At the PET-OMat-S (machine-learned potential) level, ordered Al0.5Ga0.5P (space group Pmmn) shows a V/N of 16.7 Å³/atom. According to DFT-PBE, a 2D sheet of C has a work function of 4.25 eV. According to RPBE, TaWSi4 (space group Cmmm) has a DOS within ~0.2 eV of EF of 0.227 states/eV per atom. According to PBE+D3(BJ), InGa3Se4 (space group P3m1) has a CBM effective mass of 0.09 m_0. At the DFT-PBE level, CrFeNi2P2 (space group P-62m) (-3% biaxial strain in the (0001) plane) shows a net magnetization of 0.40 Bohr magnetons per atom. According to DFT-PBE, a 2D sheet of GaTe (biaxial strain ε∥ = +1.5%) has a directionally averaged hole effective mass (harmonic mean) of 1.487 m_0, an energy relative to the unstrained structure of 3.077 meV/atom and an average in-plane stress (tensile positive) of 0.967 N/m. At the DFT-PBEsol level, BaSrTi2O6 (space group Cm) (remark: without LO-TO splitting) shows a top zone-centre optical mode of 732 cm-1. At the MACE-MPA-0 (machine-learned potential) level, MnCo2Ge (space group Fm-3m) shows a V/N of 11.8 Å³/atom. According to DFT-PBE, Ti3CoSi4 (space group Pm) has a V/N of 14.1 Å³/atom. In the lab, NiSi2 (Fm-3m) shows a volume of 13.17 Å³/atom (diffraction). At the DFT-PBEsol level, NiSi2 (space group Fm-3m) shows a V/N of 13.1 Å³/atom. At the DFT-PBE level, MnFePtNi (space group P4mm) (remark: not the ground state) shows an enthalpy of formation of -0.07 eV/atom. According to rev-vdW-DF2, Y2CH2 (space group I-4m2) has a directionally averaged hole effective mass (harmonic mean) of 0.450 m_0. Experimentally, unstrained CuGaSe2 (chalcopyrite, I-42d) has a density of 5.56 g/cm³. At the DFT-PBEsol level, CuGaSe2 (space group P4/mmm) (under uniaxial strain of +1.5% in the [001] direction) shows a lattice constant a of 3.692 Å, a c-axis length of 5.243 Å, a density ρ of 6.766 g/cm3, a mean nearest-neighbour (NN) spacing of 2.611 Å, a minimum first-shell coordination distance d_min of Cu of 2.611 Å and a largest Cu–ligand distance in the first coordination shell of 2.621 Å. At the Stillinger-Weber (force field) level, HgZnSe2 (space group P3m1) (+1.2% uniaxial strain along [1-100]) shows a V/N of 25.4 Å³/atom. According to GFN1-xTB (tight binding), ordered Ge0.1Si0.9 (space group I-4) (biaxial ε∥ = -2.4%, (001) plane) has a V/N of 21.7 Å³/atom. According to PET-OMat-S (machine-learned potential), Ti2GaP3 (space group P-6m2) (remark: doubtful: the cell is unstable against strain in DFT) has a second-order elastic constant C11 of 150.3 GPa, a second-order elastic constant C12 of 54.99 GPa, a second-order elastic constant C13 of 77.61 GPa, a second-order elastic constant C33 of 116.1 GPa and a second-order elastic constant C44 of -108.8 GPa.